How well do first-principles methods describe TmRhSn (P-62m)?

Volume
- expt.: 20.17 Å³/atom (diffraction)
- calculated, DFT-PBE: 20.67 Å³/atom
- calculated, DFT-r2SCAN: 20.22 Å³/atom